Computed values

Calculations on rhombohedral ordered In0.4Ga0.6P in R3m with PET-OMAD-S+D3(BJ) (machine-learned potential) yield a volume of 22 Å³/atom. In the lab, GaP (F-43m) shows a volume of 20.24 Å³/atom (diffraction). With CHGNet 0.3.0 (machine-learned potential), we obtain for GaP a volume of 21 Å³/atom. When SnS (Fm-3m) is measured, the volume is 24.39 Å³/atom (diffraction). With DFT (LDA), we obtain for rock-salt SnS in Fm-3m a volume of 23 Å³/atom. Calculations on Ti2AlGaO6 in R3 with DFT-PBEsol yield a volume of 10 Å³/atom.